Calculated properties

| crystal | symmetry | system | theory | remark | result | observed |
|---|---|---|---|---|---|---|
| WHfC$_2$ | No. 187 | - | revTPSS | - | density of states N(E) averaged over approximately E$_F$ ± 0.2 eV 0.309 states/eV per atom; Fermi velocity averaged over the Fermi surface 7.138 10⁵ m/s | - |
| WC-type MoC | - | - | LDA | - | density of states N(E) averaged over approximately E$_F$ ± 0.2 eV 0.207 states/eV per atom; Fermi velocity averaged over the Fermi surface 5.840 10⁵ m/s | - |
| rock-salt ScS | - | +2.25% strain along the [110] axis, no transverse cell relaxation | PBEsol | - | average distance from each atom to its closest neighbor 2.573 angstrom; distance from sulfur to the closest atom in its first coordination shell 2.573 angstrom; largest S–ligand distance in the first coordination shell 2.602 angstrom | - |
| TiSiC$_2$ | No. 160 | +1% (0001) biaxial strain | WC | - | calculated bandgap 1.25 eV | - |
| SbGa3P4 | I-42m | - | PET-OMat-S (machine-learned potential) | without LO-TO splitting | highest Γ-point phonon frequency 349 1/cm | - |
| YCd | Pm-3m | - | LDA | - | density of states N(E) averaged over approximately E$_F$ ± 0.2 eV 1.217 states/eV per atom; Fermi velocity averaged over the Fermi surface 2.791 10⁵ m/s | - |
| BaAu$_2$S$_2$ | No. 139 | - | PET-OMat-S (machine-learned potential) | - | volume per atom 22.9 Å³/atom | BaAu2S2 (I41/amd): volume = 26.10 Å³/atom (293 K, diffraction) |
| Mg$_2$AgPdSb$_2$ | No. 115 | - | PET-OMAD-S (machine-learned potential) | - | incompressibility 69 GPa | - |